FeNi4Zn3 (P4/mmm), (001) biaxial strain, ε = -1% by PBEsol+DMFT -> maximum PM-phase persistent d-shell moment 2.238 μ_B, instantaneous d-shell moment (maximum over sites) 2.581 μ_B
CuNaSe (Cmme) by GGA-PBEsol -> largest Cu–ligand distance in the first coordination shell 2.250 angstrom
γ-FeSi2, (111) biaxial strain, ε = +1.5% by HSE -> computed E_gap 0.00 eV [observed: unstrained FeSi2 (beta (orthorhombic), Cmce): band gap = 0.81 eV (single crystal, 70 K, optical transmission)]
F4Pb (C2/c) by HSE06+D3 -> computed E_gap 2.78 eV
Fe2Ni5Pd4Pt (Pm), (001) biaxial strain, ε = +2.25% by SCAN -> computed E_gap 0.00 eV
NiPd4Rh (Amm2) by PET-OMat-S (machine-learned potential) -> mean atomic volume 14.5 Å3/atom
Se6Sn2Ta (C2/m) by DFT-LDA -> computed E_gap 0.00 eV
Co2HfIn2Ir2Zr (P-4m2) by SevenNet-0 (machine-learned potential) -> bulk modulus B0 174 GPa
NiPt (P2/m), +3% uniaxial deformation along [001] by MACE-MPA-0 (machine-learned potential) -> mean atomic volume 13.6 Å3/atom
HfN2NbZr (R3m) by GGA-PBEsol -> mean atomic volume 13.2 Å3/atom
S2Zr (P63mc) by DFT-LDA -> bulk modulus B0 45 GPa [observed: S2Zr (P-3m1): bulk modulus = 32.7 GPa (powder, synchrotron XRD without pressure medium)]
Cl6CrMgRb (P312) by GGA-PBEsol (remark: doubtful: two programs disagree under PBEsol) -> direction-averaged hole mass mh (harmonic mean) 6.035 mₑ
O2Sn (I4/m) by r²SCAN -> mean atomic volume 15.2 Å3/atom [observed: O2Sn (P42/mnm): volume = 11.92 Å³/atom (diffraction)]
NiPrRhSbSn (P4/nmm) by PET-OMat-S (machine-learned potential) -> mean atomic volume 20.6 Å3/atom
O2RbTm (R-3m) by HSEsol -> magnetization M 0.50 μB/atom
Cu3LiTe4Zr (P-43m), [001]–[110] shear strain: +3.6% by DFT-LDA -> optical absorption threshold at 10 per micron 1.997 eV, reflectivity at 589 nm 40.61 %, refractive index at 589 nm 4.354, extinction coefficient at 589 nm 0.813, refractive index at 193 nm 1.873, extinction coefficient at 193 nm 2.035
TaNbIr (Fmmm) by SevenNet-l3i5 (machine-learned potential) -> heat of formation -0.45 eV per atom
chalcopyrite BCuSe2 (I-42d), (001) biaxial strain, ε = -4.5% by WC -> computed Eg^dir 1.792 eV
MgNiPt2 (P4/mmm), ferromagnetic by mBEEF (remark: doubtful: it includes the strain energy of another functional's geometry) -> heat of formation -0.59 eV per atom
AgInSn5 (P4/mmm) by r2SCAN+SOC (remark: doubtful: it includes the strain energy of another functional's geometry) -> heat of formation 0.22 eV per atom
I5Nb (P-1), pressure: 6 GPa by r2SCAN+D3(BJ) (remark: doubtful) -> effective mass of electrons 1.39 mₑ
Zn2CdTe3 (Cmc21) by GGA-PBEsol -> direction-averaged hole mass mh (harmonic mean) 0.203 mₑ
Al2TaZn (P4/mmm) by WC (remark: doubtful: it includes the strain energy of another functional's geometry) -> heat of formation -0.18 eV per atom
N4ScTi3 (P63/mmc), constrained to the YTi3N4 lattice by r²SCAN -> electronic density of states near the Fermi level (within about 0.4 eV) 0.399 states/eV per atom, G_Hill 152.6 GPa, VRH Young's modulus 367.8 GPa, elastic tensor component C11 427.4 GPa, elastic tensor component C12 104.4 GPa, elastic tensor component C13 89.18 GPa
TiHf2VO8 (C222), -2% biaxial strain in the (100) plane by WC -> computed E_gap 0.00 eV
B8 BaO, biaxially strained by -2.4% in the (11-20) plane, cell otherwise fixed by DFT-LDA -> computed E_gap 2.37 eV [observed: unstrained BaO (phase not stated): band gap = 3.98 eV (2 K, direct, at X)]
Lu2S3 (R-3m) by N12-SX -> computed Eg^dir 3.523 eV
C12H12N2Te2 (P-1) by HSE06+D3 -> effective mass of electrons 1.24 mₑ
Co4CuTi3 (R-3m) by r²SCAN -> elastic tensor component C33 325.7 GPa, elastic tensor component C44 41.58 GPa, Poisson's ratio (Hill) 0.394, aggregate compressional wave velocity VP 5.902 km/s, vt (polycrystal) 2.472 km/s, θD from elastic constants 362.0 K
CrCu2S4 (I-42m) by rev-vdW-DF2 -> heat of formation -0.48 eV per atom
alpha-MoO3 by M06-2X -> computed E_gap 6.15 eV [observed: optical gap = 3.0 eV (optical absorption)]
InGaTe2 (I4/mcm) by r²SCAN (remark: doubtful: it includes the strain energy of another functional's geometry) -> heat of formation -0.35 eV per atom